C12H10Cl2N6O8 (P-1): calculated and measured properties

### Volume
| source | value | notes |
|---|---|---|
| expt. | 11.01 Å³/atom | 293 K, diffraction |
| r2SCAN+rVV10 | 10.34 Å³/atom | calculated |